Task: estimate the DFT-r2SCAN result for rock-salt sodium chloride.
Answer: electronic permittivity 2.41
As measured, it has an electronic permittivity of 2.25 (table mostly at 300 K).

Task: estimate the rVV10 result for BPt2 (P63/mmc, #194).
Answer: volume 13.4 Å³ per atom

Task: estimate the optB88-vdW result for cyclohexasulfur (sulfur).
Answer: volume 23.4 Å³ per atom
As measured, it has a volume of 24.10 Å³/atom (diffraction).

Task: estimate the revPBE+D3 result for rutile-type iron(II) fluoride (remark: D3 may have made this false).
Answer: volume 12.5 Å³ per atom
Experiment gives FeF2 (P42/mnm) a volume of 12.17 Å³/atom (diffraction).

Task: estimate the HSEsol result for RbSb (P212121, #19).
Answer: formation energy -0.49 eV per atom
Experimentally, it has a formation enthalpy of -100 kJ/mol, or -0.5182 eV/atom (298.15 K, National Bureau of Standards selected value).

Q: What does DFT-PBEsol give for CaGeO3 perovskite (Pnma)?
A: The volume is 10.4 Å³ per atom.
Experiment gives it a volume of 10.32 Å³/atom (diffraction).

Q: What does DFT-HSE06 give for antimony trifluoride (SbF3) (Ama2, #40)?
A: The formation energy is -2.38 eV per atom.
As measured, it has a formation enthalpy of -915.5 kJ/mol, or -2.372 eV/atom (orthorhombic, 298 K).

Task: estimate the optB88-vdW result for lithium trivanadate (LiV3O8) (P21/m, #11).
Answer: calculated band gap 1.56 eV

Q: What does DFT-r2SCAN give for scheelite SrWO4 (I41/a) (remark: without LO-TO splitting)?
A: The highest zone-center phonon frequency is 933 cm⁻¹.
In the lab, SrWO4 (I41/a) shows a highest zone-centre phonon of 921 cm⁻¹ (room-temperature Raman scattering).

Q: What does BEEF-vdW give for rhodium triarsenide (RhAs3) (Im-3, #204)?
A: The formation energy is -0.35 eV per atom.

Q: What does BLYP give for Fe2GaMn (Fm-3m, #225)?
A: The formation energy is 0.02 eV per atom.

Task: estimate the optB88-vdW result for alpha-IrV (Cmmm, #65).
Answer: spin moment of V 0.00 μB

Task: estimate the DFT-r2SCAN result for CaO3Pt (Cmcm, #63).
Answer: volume 11.4 Å³ per atom
Measurements on CaO3Pt (Cmcm) find a volume of 11.40 Å³/atom (diffraction).

Task: estimate the DFT-PBEsol result for body-centered cubic barium.
Answer: volume 58.1 Å³ per atom
Experimentally, Ba (Im-3m) has a volume of 63.44 Å³/atom (300 K, diffraction).

Task: estimate the PET-OMATPES (a learned potential that was trained on r2SCAN), at its own relaxed structure and not DFT's result for cesium hydroxide (CsOH) (Cmc21, #36).
Answer: formation energy -1.40 eV per atom
Measurements on CsOH (Cmcm) find a formation enthalpy of -100.2 kcal/mol (298 K).

Q: What does AM05 give for demicheleite-(Br) (BiSBr) (Pnma) (remark: it relaxed far from the starting structure)?
A: The lattice constant a is 8.025 Å, the lattice constant b is 4.001 Å and the lattice constant c is 11.523 Å.
Measurements on it find a = 8.02, b = 4.01, c = 9.7 Å (diffraction, on the paper's own axes).